DFT results

- tetragonal LaNiZn in P4/nmm, #129, lattice parameters set to LaNiAl values: HISS near-Fermi-level density of states (DOS, window half-width ≈ 0.2 eV) 0.902 states/eV per atom
- tetragonal ordered Zr0.5Ti0.5GeSb in P4mm, #99: DFT-r2SCAN average volume per atom 20.0 Å³ per atom
- PtAuCuZn in Pmmm: rMS-RPBEl near-Fermi-level density of states (DOS, window half-width ≈ 0.2 eV) 0.189 states/eV per atom, mean Fermi velocity ⟨v_F⟩ 7.627 10⁵ m/s
- cubic SrSiO3 in Pm-3m, #221, external pressure of 5 GPa: PET-OMat-S (machine-learned potential) average volume per atom 9.8 Å³ per atom; vs measured: SrSiO3 (C2/c) at ambient pressure: volume = 14.87 Å³/atom (293 K, diffraction)
- Be2SnGeP4 in I-4: DFT-PBEsol (remark: doubtful) one-third of the trace of the high-frequency dielectric tensor 11.13, n_∞ (orientational average) 3.336
- α-CO in P213: r2SCAN+D3(BJ) (remark: doubtful: two programs disagree under rVV10) average volume per atom 20.8 Å³ per atom
- tetragonal Al2Se5 in I4/m, #87, under uniaxial strain of -1% in the [100] direction: r2SCAN+D4 one-third of the trace of the high-frequency dielectric tensor 8.295, n_∞ (orientational average) 2.880
- orthorhombic HfTi2SiO8 in Cmm2, #35, external pressure of 4.5 GPa: r2SCAN+D3(BJ)-ATM average volume per atom 10.0 Å³ per atom
- hexagonal FeNi5 in P-62m, #189: DFT (LDA) average volume per atom 10.2 Å³ per atom
- tetragonal CaTi2Ir2 in I4/mmm, #139, external pressure of 7.5 GPa: DFT-HSE06 average volume per atom 18.4 Å³ per atom
- monoclinic V2Ru in C2/m, #12: DFT-PBEsol lattice parameter a 4.167 Å, b-axis lattice constant 4.171 Å, lattice constant c 4.935 Å, mass per unit volume 8.664 g/cm^3, mean nearest-neighbour distance 2.547 Å, V–neighbour distance averaged over the 8 closest atoms 2.556 Å
- monoclinic BaPbCdO2Br2 in Cm, #8: DFT-r2SCAN ε_s 13.1
- cubic Ba2GaTaO6 in Fm-3m, #225: DFT-PBEsol (remark: doubtful) hole eff. mass (directional harmonic avg.) 1.267 m_0
- 2H-NbS2 in P63/mmc, #194: DFT (LDA) average volume per atom 17.7 Å³ per atom
- hexagonal MoVN2 in P-6, #174: rev-vdW-DF2 (remark: doubtful: it includes the strain energy of another functional's geometry) formation enthalpy -0.97 eV atom⁻¹
- monoclinic CaNi3ZnAl in P2/m, #10: DFT-PBEsol wavenumber of the lowest-lying optical phonon at the Brillouin zone centre (negative if imaginary) 118.7 cm^-1, electron-phonon coupling constant λ 0.242, 300 K electron mean free path 8.943 nm
- Cu2CdPbS2Se2 in C2, on the lattice of Cu2CdGeS2Se2: PET-OMAD-S (machine-learned potential) wavenumber of the lowest-lying optical phonon at the Brillouin zone centre (negative if imaginary) 24.65 cm^-1
- Y2Sc3AgSe8 in R3m: BEEF-vdW average volume per atom 27.8 Å³ per atom
- orthorhombic TaNi5 in Cmmm, #65, -2.25% biaxial strain parallel to (001), zero out-of-plane strain: HISS computed band gap 0.00 eV
- monoclinic TiSe2Br2 in C2/m, #12, lattice parameters set to ZrSe2Br2 values: GW (G0W0@PBEsol) computed direct gap E_g,dir 1.787 eV
- triclinic HfZrTiTeS5 in P1, #1: HSE06+D3(BJ) computed band gap 0.73 eV
- monoclinic ordered InSb0.25P0.75 in Cm, #8: SevenNet-0 (machine-learned potential) (remark: without LO-TO splitting) highest optical phonon frequency at Γ 286 cm^-1
- tetragonal Cs2TlTaSe4 in I-42m, #121: DFT-PBEsol elastic modulus C11 34.75 GPa, elastic modulus C12 4.78 GPa, elastic modulus C13 3.91 GPa, elastic modulus C33 52.38 GPa, elastic modulus C44 -0.21 GPa
- cubic YZrF6 in Fm-3m, #225, under uniaxial strain of +1.5% in the [110] direction: DFT-HSE06 average volume per atom 19.6 Å³ per atom